According to HSE, orthorhombic Hf4Fe4Ir2Rh2AlIn3 (Fmm2, orthorhombic) has a volume of 15.5 Å³/atom.
According to OFR2, cubic scandium mononitride has a volume of 11.3 Å³/atom. In the lab, ScN (Fm-3m) shows a volume of 10.94 Å³/atom (diffraction).
According to WC, W (tungsten) has a volume of 15.8 Å³/atom. When it is measured, the volume is 15.85 Å³/atom (298 K, diffraction).
According to r²SCAN, triclinic In7N3Sb2As2 (P1, triclinic) (at 1 GPa) has a volume of 23.0 Å³/atom.
According to PET-OMat-S (machine-learned potential), rhombohedral Hg4ZnSeTe4 (R3m, rhombohedral) (-1% uniaxial strain along [0001]) has a volume of 34.0 Å³/atom.
According to GGA-PBEsol, rhombohedral Mg4ZnSeTe4 (R3m, rhombohedral) has a volume of 30.8 Å³/atom.
At the SOGGA level, BaCdBiF (P4/nmm) shows a volume of 25.4 Å³/atom.
At the r²SCAN level, hexagonal Cu10AlIn intermetallic (P-62m, hexagonal) shows a volume of 12.5 Å³/atom.
At the r²SCAN level, tetragonal YbAsO4 (ytterbium arsenate) (I41/amd, tetragonal) (+3% uniaxial strain along [001]) shows a volume of 12.7 Å³/atom. In experiments on unstrained YbAsO4 (I41/amd), the volume is 12.64 Å³/atom (293 K, diffraction).
At the CHGNet 0.3.0+D3(BJ) (machine-learned potential) level, hexagonal CHI3 (P63, hexagonal) (at 8 GPa) shows a volume of 22.6 Å³/atom.
According to optPBE-vdW, orthorhombic Si3N (Cmmm, orthorhombic) has a volume of 33.2 Å³/atom.
According to GGA-PBEsol, rhombohedral MgZrO3 (magnesium zirconate) (R-3, rhombohedral) has a volume of 11.5 Å³/atom.
According to optPBE-vdW, CaMgCu2P2 (P-3m1) has a volume of 17.1 Å³/atom.
At the PET-OMat-S (machine-learned potential) level, orthorhombic Zr2TiBi intermetallic (Cmcm, orthorhombic) (remark: doubtful: it relaxed to a cell whose proportions differ from the given one's by over 8%) shows a volume of 23.1 Å³/atom.
At the GGA-PBEsol level, trigonal Nb3Co2NiSi3 (niobium cobalt nickel silicide) (P3m1, trigonal) (+1% uniaxial strain along [0001]) shows a volume of 14.9 Å³/atom.
According to GAM, zincblende beryllium telluride has a volume of 23.6 Å³/atom.
According to PET-OMAD-S+D3(BJ) (machine-learned potential), monoclinic LuAlCl6 (lutetium aluminum chloride) (C2, monoclinic) has a volume of 24.1 Å³/atom.
According to rev-vdW-DF2, Pt3SeS3Te2 (P3m1) has a volume of 20.5 Å³/atom.
According to GGA-PBEsol, MnTaMoIr (P4/nmm) has a volume of 14.8 Å³/atom.
According to PET-OMat-S (machine-learned potential), In3Ga4SbAs6 (Cm) (+2% biaxial strain in the (001) plane) has a volume of 27.9 Å³/atom.
At the HSE06+D3 level, monoclinic C2H12F6N6Ti (C2/m, monoclinic) (+1.2% biaxial strain in the (001) plane) shows a volume of 9.7 Å³/atom.
According to r²SCAN+D3(BJ)-ATM, monoclinic C6H9NO4S (P21/c, monoclinic) (at 2 GPa) has a volume of 8.7 Å³/atom. In the lab, C6H9NO4S (P21/c) at ambient pressure shows a volume of 9.81 Å³/atom (223 K, diffraction).
At the MACE-MPA-0 (machine-learned potential) level, orthorhombic Ge2SnSiO8 (Pmmm, orthorhombic) (-1% uniaxial strain along [001]) shows a volume of 9.9 Å³/atom.
At the LAK level, trigonal CoCu3Al6 intermetallic (P3m1, trigonal) shows a volume of 14.5 Å³/atom.